Simulation summary

Experiment gives HfO2 (P21/c) a band gap of 6.0 eV (monoclinic, approximate). According to TASK, monoclinic HfO2 (P21/c) has a calculated band gap of 5.4 eV.
According to r2SCAN+rVV10, Ti3RuAl3Sn2 (P-62m) has a calculated band gap of 0.0 eV.
According to AM05, cubic NO3Sc4 (Pm-3m) has a calculated band gap of 0.0 eV.
According to optB86b-vdW, monoclinic At2Cl (C2) has a calculated band gap of 0.8 eV.
At the HSE06 level, orthorhombic NiPSc2 (Amm2) shows a calculated band gap of 0.0 eV.
At the HISS level, HfRuCuSi2 (I-4m2) (+2.25% biaxial strain in the (001) plane) shows a calculated band gap of 0.0 eV.
At the HSE06 level, CoSiSO2 (Pmc21) (at 4 GPa) shows a calculated band gap of 2.8 eV.
Experimentally, unstrained Ti3Al (P63/mmc) has a band gap of 0 eV (metallic, no gap). At the HSE06 level, Ti3Al (Pm-3m) (on the lattice of Ti3In) shows a calculated band gap of 0.0 eV.
At the HSE06 level, rhombohedral B2O6PtSr (R-3) (biaxially strained by +3% in the (11-20) plane, cell otherwise fixed) shows a calculated band gap of 3.8 eV.
At the HISS level, monoclinic As2Bi4OSe3 (Cm) shows a calculated band gap of 0.9 eV.
At the TM level, monoclinic Ag4Al (C2/m) (in the Ag4In lattice) shows a calculated band gap of 0.0 eV.
According to HSE06, trigonal In2N3Sc (P3m1) (biaxially strained by +2% in the (0001) plane, cell otherwise fixed) has a calculated band gap of 1.5 eV.
At the PBEsol+D3 level, double perovskite F6InNaRb2 shows a calculated band gap of 5.3 eV.
At the HISS level, Hf2ZrVN4 (P4mm) (remark: not the ground state) shows a calculated band gap of 0.0 eV.
Experiment gives Ga2SeTe2 (defect zincblende, vacancies without long-range order, F-43m) a band gap of 1.27 eV (optical transmission and reflectance). According to HSE06, rhombohedral Ga2SeTe2 (R-3m) has a calculated band gap of 0.0 eV.
According to r2SCAN+D3(BJ)+SOC, rhombohedral AsIn6NP4 (R3) (remark: doubtful: the gap is so narrow that the bands may be crossed or inverted) has a calculated band gap of 0.1 eV.
As measured, NbSe2 (trigonal prismatic polymorph) has a band gap of 0 eV (a metal, no gap). According to rVV10, monoclinic NbSe2 (C2/m) has a calculated band gap of 0.0 eV.
According to r²SCAN, orthorhombic Cl4FrK3 (Cmmm) has a calculated band gap of 5.3 eV.
According to TASK, Mg5ZnO6 (P-6m2) has a calculated band gap of 4.5 eV.
As measured, unstrained Mg2O4Si (forsterite, Pnma) has a band gap of 7.8 eV. According to MS0, orthorhombic Mg2O4Si (Cmc21) (biaxially strained by +2.4% in the (001) plane, cell otherwise fixed) has a calculated band gap of 5.1 eV.
According to HSE06+D3(BJ), hexagonal O2Pd (P63mc) ((0001) plane strained biaxially by +1.5%) has a calculated band gap of 2.5 eV.
At the LAK level, trigonal BaBiHZn (P3m1) shows a calculated band gap of 0.5 eV.
At the HISS level, Cu3Au-type Pt3Sn shows a calculated band gap of 0.0 eV.
According to sX-LDA, rhombohedral Al5As6In2Sb (R3m) (remark: doubtful: the gap is so narrow that the bands may be crossed or inverted) has a calculated band gap of 0.0 eV.